Simulation summary

- ordered Ta$_{0.5}$Nb$_{0.5}$P [Imm2]: SevenNet-l3i5+D3(BJ) (machine-learned potential) average volume per atom 15.5 Å^3/atom
- CsCl-type AgLa [Pm$\bar{3}$m]: DFT (r2SCAN) average volume per atom 27.8 Å^3/atom; vs experiment: volume 26.58 Å³/atom (diffraction)
- Mg$_{2}$GeO$_{2}$S$_{2}$ [Cm], ε$_{biax}$ = -1.2% in the (001) plane: DFT (PBEsol) average volume per atom 14.8 Å^3/atom
- rock-salt titanium mononitride [Fm$\bar{3}$m], under uniaxial strain of -1.2% in the [111] direction: MEAM (force field) average volume per atom 9.5 Å^3/atom; vs experiment: unstrained TiN (Fm-3m): volume 9.49 Å³/atom (diffraction)
- B1 yttrium monoantimonide: r2SCAN+SOC average volume per atom 29.9 Å^3/atom; vs experiment: volume 29.28 Å³/atom (diffraction)
- Fe$_{9}$Sr$_{4}$O$_{17}$ [C2]: PBE+U average volume per atom 13.0 Å^3/atom
- ZnPbSTe [P4/mmm], under an applied pressure of 0.5 GPa: DFT (r2SCAN) average volume per atom 25.4 Å^3/atom
- In3AsSb2 [P3m1]: DFT (LDA) average volume per atom 31.7 Å^3/atom
- MoSSe [P-6m2], -0.8% biaxial strain in the (0001) plane: PET-MAD-S 1.6+D3(BJ) (machine-learned potential) average volume per atom 18.9 Å^3/atom
- SnSi$_{3}$CGe$_{3}$ [Pm], ε$_{biax}$ = +3% in the (001) plane: DFT (r2SCAN) average volume per atom 20.8 Å^3/atom
- Ti$_{2}$HfPb$_{3}$O$_{9}$ [Cmmm], under an applied pressure of 4 GPa: DFT (PBEsol) average volume per atom 12.4 Å^3/atom
- Bi$_{4}$Ga$_{4}$CdCu [C222], under an applied pressure of 4.5 GPa: PET-OMat-S (machine-learned potential) average volume per atom 24.0 Å^3/atom
- NbMnN [I41md], -1% biaxial strain in the (001) plane: PET-OMat-S (machine-learned potential) average volume per atom 12.6 Å^3/atom
- potassium chromite (KCrO$_{2}$) [C2/m]: DFT (r2SCAN) average volume per atom 11.9 Å^3/atom; vs experiment: KCrO2 (R-3m): volume 11.97 Å³/atom (diffraction)
- WSnO$_{5}$ [I4mm], under an applied pressure of 15 GPa: SevenNet-0 (machine-learned potential) average volume per atom 16.1 Å^3/atom
- niobium stannide (Nb$_{3}$Sn) [Pm$\bar{3}$m], ε$_{biax}$ = -1% in the (111) plane: DFT (PBE) average volume per atom 18.6 Å^3/atom; vs experiment: unstrained Nb3Sn (Pm-3n): volume 18.42 Å³/atom (diffraction)
- Nb$_{4}$C$_{3}$N [Pm$\bar{3}$m]: DFT (PBEsol) average volume per atom 10.9 Å^3/atom
- ordered W$_{0.5}$Mo$_{0.5}$S$_{2}$ [R3m], ε$_{biax}$ = +2% in the (0001) plane: PET-OMat-S+D3(BJ) (machine-learned potential) average volume per atom 18.1 Å^3/atom
- Al$_{2}$In [I4/mmm], under an applied pressure of 4 GPa: DFT (PBE) average volume per atom 18.9 Å^3/atom
- Mo2AlC MAX phase [P63/mmc], at 3 GPa: MACE-MPA-0 (machine-learned potential) average volume per atom 13.1 Å^3/atom
- Sn$_{2}$Ag$_{3}$Pd$_{3}$ [Pmm2], ε$_{biax}$ = -1.6% in the (100) plane: DFT (r2SCAN) average volume per atom 17.0 Å^3/atom
- Hf$_{3}$Si$_{3}$N$_{8}$ [Imm2]: PET-OMat-S+D3(BJ) (machine-learned potential) average volume per atom 11.3 Å^3/atom
- ScCuRbN$_{2}$ [P$\bar{4}$m2]: DFT (PBE) average volume per atom 19.2 Å^3/atom
- Ga$_{4}$N$_{3}$As [Pmm2]: DFT (LDA) average volume per atom 13.3 Å^3/atom
- yttrium(III) oxide (Y$_{2}$O$_{3}$) [R$\bar{3}$c], under an applied pressure of 2 GPa: DFT (PBEsol) average volume per atom 14.1 Å^3/atom; vs experiment: Y2O3 (Ia-3) at ambient pressure: volume 14.81 Å³/atom (diffraction)
- PtHfSi [Pnma]: PET-OMat-S (machine-learned potential) average volume per atom 16.2 Å^3/atom; vs experiment: volume 15.91 Å³/atom (diffraction)
- vacancy-ordered double perovskite rubidium hexabromostannate(IV): CHGNet 0.3.0+D3(BJ) (machine-learned potential) average volume per atom 33.8 Å^3/atom
- PbSrSn2O6 [I-42m]: DFT (PBE) average volume per atom 13.8 Å^3/atom
- diamond cubic elemental silicon [Fd$\bar{3}$m]: GFN1-xTB (tight binding) average volume per atom 22.0 Å^3/atom; vs experiment: volume 20.02 Å³/atom (298 K, diffraction)
- chalcopyrite copper indium selenide, ε$_{biax}$ = +1% in the (001) plane: PET-OMat-S (machine-learned potential) average volume per atom 25.5 Å^3/atom; vs experiment: unstrained CuInSe2 (I-42d): volume 24.30 Å³/atom (293 K, diffraction)
- ordered In$_{0.5}$Ga$_{0.5}$Te [I222], under an applied pressure of 4 GPa: DFT (LDA) average volume per atom 24.8 Å^3/atom
- AlS [I4/mcm], at 2 GPa: PET-OMat-S (machine-learned potential) average volume per atom 19.9 Å^3/atom